Simulation summary

| crystal | space group | case | method | calculated band gap [eV] | experiment |
|---|---|---|---|---|---|
| ordered AgIn0.5Ga0.5Te2 | I-4, No. 82 | - | HSE06@PBE | 1.01 | AgIn0.5Ga0.5Te2 (alloy, I-42d): band gap = 1.14 eV (film, optical absorption) |
| (11-20) C2 Hf1 Si1 surface | R3m, No. 160 | 6.6 Å thick | HSE06@PBE | 1.57 | - |
| InGaAl2Se2S4 | Pm | - | GW (G0W0 from PBE) | 1.98 | - |
| (10-10) Hg2 Na1 surface | P6/mmm, No. 191 | 4.5 Å thick | PBE | 0.00 | bulk Hg2 Na1 (hexagonal, P6/mmm): band gap = 0 eV (a metal, no gap) |
| (11-20) Cu1 Ni1 surface | P-6m2, No. 187 | 4.9 Å thick | PBEsol | 0.00 | - |
| O1 Zn1 | - | slab cut parallel to the (10-10) plane, ca. 11 Å thick, outermost zinc exchanged for cadmium | HSE06@PBE | 1.98 | - |
| O1 Pb1 | Pmn2_1, No. 31 | freestanding sheet, 1 layer thick | r²SCAN+rVV10 | 2.73 | bulk O1 Pb1 (litharge (α, tetragonal), P4/nmm): band gap = 1.9 eV |
| AlB2-type YB2 | - | - | rSCAN | 0.00 | band gap = 0 eV (metallic, no gap) |
| Pb3 Se5 Sn2 | C2/m, No. 12 | - | HSE06 | 0.35 | - |
| HfTi5N6 | C2/m | (100) surface, 9.0 Å film | PBEsol | 0.00 | - |
| Ga4Te2SeS | - | sheet | PBE0@PBE | 2.98 | - |
| (010) O2 Zr1 surface | Pnma, No. 62 | 6.8 Å thick | PBE0@PBE | 6.08 | bulk O2 Zr1 (phase not stated): band gap = 5.8 eV (indirect) |